{"formula": "Cd₂OS", "sg": "No. 123", "case": "+0.5% biaxial strain in the (110) plane", "xc": "PET-OMat-S (machine-learned potential)", "V/N [Å3/atom]": 18}
{"formula": "Mo₃N₆TaW₂", "sg": "No. 156", "case": "+1.5% biaxial strain in the (11-20) plane", "xc": "DFT-PBE", "V/N [Å3/atom]": 12}
{"formula": "CNNbTa", "sg": "No. 156", "case": "-2.4% uniaxial strain along [0001]", "xc": "DFT-PBEsol", "V/N [Å3/atom]": 11}
{"formula": "ordered Sb₂S₁.₅Te₁.₅", "sg": "No. 12", "case": "-2% biaxial strain in the (001) plane", "xc": "PBE+D3(BJ)", "V/N [Å3/atom]": 28}
{"formula": "GeO2", "sg": "Pccn", "case": "+3% biaxial strain in the (001) plane", "xc": "DFT-r2SCAN", "V/N [Å3/atom]": 16, "experiment": "unstrained GeO2 (P42/mnm): volume = 9.21 Å³/atom (diffraction)"}
{"formula": "Ge₂Se₃Sn", "sg": "No. 8", "xc": "DFT (LDA)", "V/N [Å3/atom]": 23}
{"formula": "Au₂S₄W", "sg": "No. 16", "xc": "rev-vdW-DF2", "V/N [Å3/atom]": 23}
{"formula": "BiFeV", "sg": "No. 216", "xc": "SCAN", "V/N [Å3/atom]": 17}
{"formula": "orthorhombic tridymite (silicon dioxide)", "sg": "No. 20", "case": "+4.5% uniaxial strain along [010]", "xc": "DFT-PBEsol", "V/N [Å3/atom]": 16, "experiment": "unstrained SiO2 (C2221): volume = 15.08 Å³/atom (diffraction)"}
{"formula": "cubic boron monophosphide", "xc": "PBE+D2", "V/N [Å3/atom]": 12, "experiment": "volume = 11.77 Å³/atom (diffraction)"}
{"formula": "zircon-type BO₄Ta", "xc": "DFT-r2SCAN", "V/N [Å3/atom]": 9, "experiment": "volume = 8.82 Å³/atom (diffraction)"}
{"formula": "Ag₃InNa₈Pb₄", "sg": "No. 187", "xc": "PET-MAD-S 1.6 (machine-learned potential)", "V/N [Å3/atom]": 28}
{"formula": "Ba₂O₆TaZr", "sg": "No. 123", "case": "at 2.5 GPa", "xc": "DFT-r2SCAN", "V/N [Å3/atom]": 14}
{"formula": "Ag9InGaBi", "sg": "P3m1", "xc": "PET-OMAD-S (machine-learned potential)", "V/N [Å3/atom]": 18}
{"formula": "Al₅NiTi₂", "sg": "No. 3", "xc": "DFT-PBEsol", "V/N [Å3/atom]": 15}
{"formula": "rock-salt TiN", "sg": "Fm-3m", "case": "at 10 GPa", "xc": "DFT-PBE", "V/N [Å3/atom]": 9, "experiment": "TiN (Fm-3m) at ambient pressure: volume = 9.51 Å³/atom (diffraction)"}
{"formula": "ordered InAs₀.₂₅Sb₀.₇₅", "sg": "No. 8", "case": "at 0.5 GPa", "xc": "DFT-PBEsol", "V/N [Å3/atom]": 33}
{"formula": "CoFeO₄Tl", "sg": "No. 62", "xc": "PBE+U", "V/N [Å3/atom]": 12}
{"formula": "AlAsBN", "sg": "No. 160", "xc": "PET-MAD-S 1.6 (machine-learned potential)", "V/N [Å3/atom]": 12}
{"formula": "Pd₄Se", "sg": "No. 114", "xc": "DFT-PBEsol", "V/N [Å3/atom]": 15}
{"formula": "Si₂TiV", "sg": "No. 65", "xc": "DFT-PBE", "V/N [Å3/atom]": 14}
{"formula": "O₅SbTa", "sg": "No. 6", "case": "+3.6% uniaxial strain along [010]", "xc": "MACE-MPA-0 (machine-learned potential)", "V/N [Å3/atom]": 15}
{"formula": "Na2Te", "sg": "P63/mmc", "xc": "r2SCAN+rVV10", "V/N [Å3/atom]": 27, "experiment": "Na2Te (Fm-3m): volume = 32.42 Å³/atom (diffraction)"}
{"formula": "Ni₂Ge (dinickel germanide)", "sg": "No. 194", "case": "at 15 GPa", "xc": "DFT-r2SCAN", "V/N [Å3/atom]": 11}